Crystal & Space group & experiment & Functional & Remark & Result \\
\hline
LiMnSbSe4 & I-4 & - & r²SCAN & - & site magnetic moment (max.) 4.29 Bohr magnetons; saturation magnetisation μ_0M_s 0.00 T; energy of the lowest non-ferromagnetic order relative to the ferromagnetic state -14.4 meV per magnetic atom \\
CdMn3S4 & P-43m & - & r²SCAN & - & site magnetic moment (max.) 4.19 Bohr magnetons; saturation magnetisation μ_0M_s 0.00 T; energy of the lowest non-ferromagnetic order relative to the ferromagnetic state -130 meV per magnetic atom \\
Cs2NiO3 & P-1 & - & r2SCAN+U & - & site magnetic moment (max.) 1.93 Bohr magnetons; saturation magnetisation μ_0M_s 0.36 T \\
Sr3CoO3I2 & P-6m2 & - & r2SCAN+U & the magnetic order is undecided & site magnetic moment (max.) 2.59 Bohr magnetons; saturation magnetisation μ_0M_s 0.16 T; energy of the lowest non-ferromagnetic order relative to the ferromagnetic state 0.0 meV per magnetic atom \\
antifluorite potassium hexabromorhenate & Fm-3m & - & r2SCAN+rVV10 & - & site magnetic moment (max.) 1.96 Bohr magnetons; saturation magnetisation μ_0M_s 0.00 T; energy of the lowest non-ferromagnetic order relative to the ferromagnetic state -21 meV per magnetic atom \\
AgMnF4 & P21/c & - & GGA-PBE & - & site magnetic moment (max.) 3.20 Bohr magnetons; saturation magnetisation μ_0M_s 0.53 T; energy of the lowest non-ferromagnetic order relative to the ferromagnetic state 1 meV per magnetic atom \\
CuTiS2 & P-3m1 & - & r²SCAN & - & site magnetic moment (max.) 0.57 Bohr magnetons; saturation magnetisation μ_0M_s 0.15 T; unsigned degree of spin polarisation at EF 41 %; energy of the lowest non-ferromagnetic order relative to the ferromagnetic state 6 meV per magnetic atom \\
MnCo3B & Pm-3m & - & r²SCAN & - & site magnetic moment (max.) 3.86 Bohr magnetons; saturation magnetisation μ_0M_s 1.48 T; unsigned degree of spin polarisation at EF 8 %; energy of the lowest non-ferromagnetic order relative to the ferromagnetic state 77 meV per magnetic atom \\
Na3Ni3PtO8 & R-3 & - & r2SCAN+U & the magnetic order is undecided & site magnetic moment (max.) 1.13 Bohr magnetons; saturation magnetisation μ_0M_s 0.21 T; energy of the lowest non-ferromagnetic order relative to the ferromagnetic state 1 meV per magnetic atom \\
MnCrS2 & C2/m & - & r²SCAN & - & site magnetic moment (max.) 4.30 Bohr magnetons; unsigned degree of spin polarisation at EF 0.0 %; energy of the lowest non-ferromagnetic order relative to the ferromagnetic state -53 meV per magnetic atom \\
Cs2ReCl4F2 & C2/m & - & r2SCAN+rVV10 & - & site magnetic moment (max.) 1.38 Bohr magnetons; saturation magnetisation μ_0M_s 0.00 T; energy of the lowest non-ferromagnetic order relative to the ferromagnetic state -6 meV per magnetic atom \\
antiperovskite Mn3AgN & Pm-3m & ordered moment 3.1 μB (for Mn) & GGA-PBE & - & site magnetic moment (max.) 2.81 Bohr magnetons; saturation magnetisation μ_0M_s 0.00 T; unsigned degree of spin polarisation at EF 0.0 %; energy of the lowest non-ferromagnetic order relative to the ferromagnetic state -78 meV per magnetic atom \\
K2CrBr4 & P-1 & - & r2SCAN+rVV10 & - & site magnetic moment (max.) 3.55 Bohr magnetons; saturation magnetisation μ_0M_s 0.00 T; energy of the lowest non-ferromagnetic order relative to the ferromagnetic state -3.2 meV per magnetic atom \\
CeRh3Si2 & Imma & ordered moment 1.23 μB (orthorhombic, pseudo-hexagonal, single crystal, for Ce, single-crystal neutron diffraction in field) & r²SCAN & the magnetic order is undecided & site magnetic moment (max.) 0.92 Bohr magnetons; saturation magnetisation μ_0M_s 0.11 T; unsigned degree of spin polarisation at EF 69 %; energy of the lowest non-ferromagnetic order relative to the ferromagnetic state 3 meV per magnetic atom \\
Cr2SbAsO6 & R3 & - & HSE & - & site magnetic moment (max.) 2.40 Bohr magnetons; saturation magnetisation μ_0M_s 0.00 T; energy of the lowest non-ferromagnetic order relative to the ferromagnetic state -71 meV per magnetic atom \\
CsFeZrTe3 & Cmcm & - & r2SCAN+rVV10 & - & site magnetic moment (max.) 3.08 Bohr magnetons; saturation magnetisation μ_0M_s 0.00 T; unsigned degree of spin polarisation at EF 0.0 %; energy of the lowest non-ferromagnetic order relative to the ferromagnetic state -28.6 meV per magnetic atom \\